When ordered Cu2Hf0.5Zr0.5Se3 [Pm, no. 6] (uniaxial strain ∥ [010]: +1.6%, transverse dimensions constant) is calculated with r²SCAN+D3(BJ), the energy relative to the unstrained cell is 2.000 meV/atom and the uniaxial stress, positive in tension is 1.986 GPa.

When Ti4WMn5 [P4/mmm] is calculated with optPBE-vdW, the density of states within about 0.2 eV of the Fermi level is 0.908 states/eV per atom, the spin polarisation near the Fermi level is -21.60 % and the largest spin moment on one atom is 0.732 μB.

We ran optB88-vdW on C7H10O5 [P1, no. 1] (at p = 4 GPa) and found that its calculated smallest direct gap is 4.846 eV.

When Ni4Nb3 [I4/mmm, no. 139] (under biaxial strain of -1.5% in the (110) plane) is calculated with SOGGA, the density of states within about 0.2 eV of the Fermi level is 0.689 states/eV per atom.

We ran MACE-MPA-0+D3(BJ) (machine-learned potential) on tetragonal AuCsBr3 perovskite (under biaxial strain of -1.6% in the (001) plane) and found that its energy relative to the unstrained cell is 2.293 meV/atom and its mean in-plane stress, positive in tension is -0.709 GPa.

We ran DFT-LDA on ordered Ga0.125Al0.875P0.25As0.75 [Pm, no. 6] (+2% biaxial strain parallel to (100), zero out-of-plane strain) and found that its electron effective mass is 0.14 electron masses.

When Ge2C3 [Imma, no. 74] is calculated with HSE06+D3(BJ), the volume is 11.7 Å³ per atom.

We ran r²SCAN+rVV10 on thortveitite-type manganese pyrovanadate and found that its largest spin moment on one atom is 4.131 μB. Experiment gives Mn2V2O7 (alpha, triclinic, P-1) an ordered moment of 5.19 μB (single crystal, for Mn, 4 K, single-crystal neutron diffraction refinement).